Calculated properties

Crystal; Space group; System; Functional; Remark; Result; measured
MoP; P-6m2; +2.4% shear strain between [11-20] and [0001]; hybrid DFT (HSE06); -; "near-Fermi-level density of states (DOS, window half-width ≈ 0.2 eV) 0.288 states/eV per atom; average vF 7.876 10⁵ m/s; E_strained − E_unstrained 4.848 meV per atom; shear stress σs 4.598 GPa"; -
HfTaSe2Te2; P-3m1; -; r²SCAN+rVV10; -; lowest optical-branch frequency at the BZ center (negative for an imaginary mode) 21.40 cm⁻¹; -
Bi2Te3; R3m; -; PET-MAD-S 1.6+D3(BJ) (machine-learned potential); -; E − E(R-3m) 2.28 meV per atom; -
Sc2TeS; R3m; +2% biaxial strain in the (11-20) plane, other dimensions held; DFT-PBEsol; -; "average vF 2.819 10⁵ m/s; E_strained − E_unstrained 10.76 meV per atom; mean in-plane stress σ∥ (positive = tensile) 4.047 GPa"; -
Lu2Y2GaN5; No. 166; -; optB88-vdW; doubtful: the cell isn't fully relaxed; electron effective mass m* 0.27 mₑ; -
TaAlF6; Fm-3m; -; DFT (r2SCAN); -; atomic volume 24 Å^3/atom; -
Y3CuO6; No. 2; -; BLYP; -; computed E_gap 1.0 eV; -
Pt2AgB; No. 160; -; HISS; -; "near-Fermi-level density of states (DOS, window half-width ≈ 0.2 eV) 0.178 states/eV per atom; average vF 8.701 10⁵ m/s"; -
La2In2O2Se3S; No. 26; -; r²SCAN+D3(BJ); -; electron effective mass m* 0.36 mₑ; -
cadmium thiogallate (CdGa2S4); -; -; DFT-PBEsol; doubtful; electron effective mass m* 0.21 mₑ; electron mass 0.19 m_e (single crystal, in the basal plane, 10 K, analysis of measured exciton spectra)
Be2SnSiP4; No. 82; +1% biaxial strain in the (001) plane; DFT-PBEsol; doubtful; low-frequency dielectric constant 12; -
K2SrI4; C2/m; -; SCAN; -; computed Eg^dir 4.287 eV; -